DFT-r2SCAN run on indium monosulfide in Pnnm, biaxially strained by +1% in the (001) plane (remark: without LO-TO splitting) finished: maximum zone-center phonon frequency (no LO-TO splitting) = 334 1/cm; vs measured: unstrained InS (Pnnm): highest zone-centre phonon 317.6 cm⁻¹ (single crystal, 300 K, Raman scattering)
r2SCAN+D3(BJ)-ATM run on rhombohedral potassium niobate in R3m, sheared by +1.5% between the [11-20] and [1-100] axes (remark: without LO-TO splitting) finished: maximum zone-center phonon frequency (no LO-TO splitting) = 589 1/cm; vs measured: unstrained KNbO3 (R3m): highest zone-centre phonon 600 cm⁻¹ (A1(TO) frequency)
DFT-r2SCAN run on Fr5CuO2Te in P4/mmm, -3% (110) biaxial strain, out-of-plane dimension fixed (remark: without LO-TO splitting) finished: maximum zone-center phonon frequency (no LO-TO splitting) = 633 1/cm
DFT-r2SCAN run on ZnBiAsSe in R3m, lattice parameters set to ZnInAsSe values (remark: without LO-TO splitting) finished: maximum zone-center phonon frequency (no LO-TO splitting) = 253 1/cm
DFT-PBEsol run on ZrPd2Au in I4/mmm (remark: without LO-TO splitting) finished: maximum zone-center phonon frequency (no LO-TO splitting) = 182 1/cm
DFT-r2SCAN run on RbHI2 in I4/mcm (remark: without LO-TO splitting) finished: maximum zone-center phonon frequency (no LO-TO splitting) = 756 1/cm
DFT-r2SCAN run on BaV2F6 in P-31m (remark: not the ground state; without LO-TO splitting) finished: maximum zone-center phonon frequency (no LO-TO splitting) = 434 1/cm
DFT-PBEsol run on Ca2CuO3 in Immm, -1% biaxial strain in the (100) plane (remark: without LO-TO splitting) finished: maximum zone-center phonon frequency (no LO-TO splitting) = 692 1/cm; vs measured: unstrained Ca2CuO3 (Immm): highest zone-centre phonon 670 cm⁻¹ (powder, FTIR transmission)
DFT-PBEsol run on CoAuBi3 in P21/m, biaxially strained by -1% in the (001) plane (remark: without LO-TO splitting) finished: maximum zone-center phonon frequency (no LO-TO splitting) = 244 1/cm
DFT-r2SCAN run on Ti3Rh2CoAl3 in P-62m (remark: without LO-TO splitting) finished: maximum zone-center phonon frequency (no LO-TO splitting) = 375 1/cm
PET-MAD-S 1.6 (machine-learned potential) run on In2AlGaP2Sb2 in Cm (remark: without LO-TO splitting) finished: maximum zone-center phonon frequency (no LO-TO splitting) = 364 1/cm
PET-OMat-S (machine-learned potential) run on Au2In2BiSb in P-4m2, +3% (001) biaxial strain, out-of-plane dimension fixed (remark: without LO-TO splitting) finished: maximum zone-center phonon frequency (no LO-TO splitting) = 106 1/cm